According to r²SCAN+D3(BJ), tin(IV) bromide (SnBr$_4$) (space group P2$_1$/c) (at 4 gigapascals) has a mean atomic volume of 28.8 Å³ per atom. Experiment gives SnBr4 (P21/c) at ambient pressure a volume of 38.96 Å³/atom (diffraction).